Simulation summary

Crystal, Symmetry, System, Theory, Theoretical band gap [eV], experiment
monoclinic MgCd₃STe₃, Pm, -, evGW@r²SCAN, 1.6, -
Sr2AlNbO6, Fm-3m, +3% uniaxial strain along [111], r²SCAN+D3(BJ)+SOC, 3.3, -
trigonal Ti₂CN₄, P3̄m1, fixed Hf₂CN₄ cell, GW (G0W0 from r²SCAN), 1.8, -
orthorhombic InNbO₄, Pnc2, "(001) plane strained biaxially by +2.4%, remaining dimensions unchanged", DD-r²SCANH, 5.3, -
orthorhombic WO₂Cl₂, Pmc2₁, -2% biaxial strain parallel to (100), mTASK, 2.7, unstrained WO2Cl2 (Cc): band gap = 2.8 eV (UV-vis diffuse reflectance)
MgAl2Se4, P-42m, -, hybrid DFT (HSE06), 3.1, -
rhombohedral ordered Cd₀.₆Hg₀.₄Se, R3m, -, CAM-B3LYP+SOC, 2.7, -
LaYO2, R-3m, at 1.5 GPa, WC, 0.0, -
Li2BeGeSe4, I-4, -, SCAN0, 3.7, -
trigonal Ge₂PtS₂Te, P3m1, -, OFR2, 0.0, -
rhombohedral MgTa₂C, R3m, -, DFT (r2SCAN), 0.0, -
CsK2BiF6, R3, at 1.5 GPa, CAM-B3LYP, 9.2, -